Calculated properties

the cadmium zinc selenide Cd2ZnSe3 (I-4m2, tetragonal) was studied in RPBE, where its V/N equals 29 A^3/atom.
When KLaS2 (R-3m) at ambient pressure is measured, the volume is 28.79 Å³/atom (300 K, diffraction). Within PET-OMat-S (machine-learned potential), potassium lanthanum sulfide (KLaS2) (R-3m, rhombohedral) (at 4.5 GPa) is found to have a V/N of 27 A^3/atom.
In the lab, NaZnSb (P4/nmm) at ambient pressure shows a volume of 24.61 Å³/atom (diffraction). Within optB86b-vdW, sodium zinc antimonide (NaZnSb) (P4/nmm, tetragonal) (at 2 GPa) is found to have a V/N of 23 A^3/atom.
Experimentally, RbBr (Fm-3m) has a volume of 40.65 Å³/atom (diffraction). rock-salt rubidium bromide was studied in revPBE, where its V/N equals 44 A^3/atom.
As measured, ScSb (Fm-3m) has a volume of 25.14 Å³/atom (diffraction). Within DFT-PBE, rock-salt scandium antimonide is found to have a V/N of 26 A^3/atom.
In the lab, RhTe2 (Pa-3) shows a volume of 22.27 Å³/atom (diffraction). Within PET-OMAD-S (machine-learned potential), pyrite-type rhodium ditelluride is found to have a V/N of 22 A^3/atom.
the Ni-Al compound NiAl2 (P-3m1, trigonal) was studied in EAM (force field) (remark: doubtful: it relaxed to a cell whose proportions differ from the given one's by over 8%), where its V/N equals 15 A^3/atom.
Measurements on unstrained ScCuS2 (P3m1) find a volume of 18.40 Å³/atom (diffraction). Within PET-OMat-S+D3(BJ) (machine-learned potential), ScCuS2 (P3m1) (+0.8% uniaxial strain along [0001]) is found to have a V/N of 18 A^3/atom.
Experimentally, TiS (R-3m) has a volume of 14.86 Å³/atom (diffraction). Within optB88-vdW, TiS (P-6m2) is found to have a V/N of 15 A^3/atom.
Within GFN1-xTB (tight binding), the tin silicide SnSi3 (P3m1, trigonal) is found to have a V/N of 24 A^3/atom.
the gallium aluminum arsenide Ga2AlAs3 (I-4m2, tetragonal) was studied in DFT-r2SCAN, where its V/N equals 23 A^3/atom.
Experimentally, NaHF2 (R-3m) has a volume of 11.98 Å³/atom (diffraction). Within DFT-PBE, NaHF2 (I4/mcm) is found to have a V/N of 10 A^3/atom.
the aluminum molybdenum carbide AlMoC2 (P-6m2, hexagonal) was studied in DFT-PBE, where its V/N equals 12 A^3/atom.
In the lab, unstrained SiC (F-43m) shows a volume of 10.35 Å³/atom (diffraction). Within GFN1-xTB (tight binding), 3C-silicon carbide (F-43m, cubic) (-2.4% biaxial strain in the (001) plane) is found to have a V/N of 11 A^3/atom.
Within MACE-MPA-0 (machine-learned potential), the titanium tungsten carbide TiWC (P3m1, trigonal) is found to have a V/N of 12 A^3/atom.
the tantalum molybdenum nitride TaMo2N3 (P-62m, hexagonal) was studied in DFT-r2SCAN, where its V/N equals 10 A^3/atom.
Within DFT-PBEsol, GaAlSb2 (P-4m2) is found to have a V/N of 29 A^3/atom.
Within SevenNet-0 (machine-learned potential), the hafnium vanadium nitride HfV2N3 (P-3m1, trigonal) is found to have a V/N of 10 A^3/atom.
As measured, Rb2S (Fm-3m) has a volume of 37.31 Å³/atom (diffraction). antifluorite rubidium sulfide was studied in PET-OMat-S (machine-learned potential), where its V/N equals 40 A^3/atom.
Ca3SbCl3 (Pm-3m, cubic) was studied in DFT (LDA), where its V/N equals 28 A^3/atom.
When MoP (P-6m2) is measured, the volume is 14.35 Å³/atom (diffraction). hexagonal molybdenum phosphide was studied in PET-OMAD-S (machine-learned potential), where its V/N equals 14 A^3/atom.
B2AsSb (R3m, rhombohedral) (-0.75% uniaxial strain along [0001]) was studied in RPBE, where its V/N equals 16 A^3/atom.
In the lab, ZrRu (Pm-3m) shows a volume of 17.16 Å³/atom (diffraction). B2 ZrRu was studied in PET-OMAD-S (machine-learned potential), where its V/N equals 17 A^3/atom.
Within DFT-PBE, CdHgS2 (Cm) is found to have a V/N of 27 A^3/atom.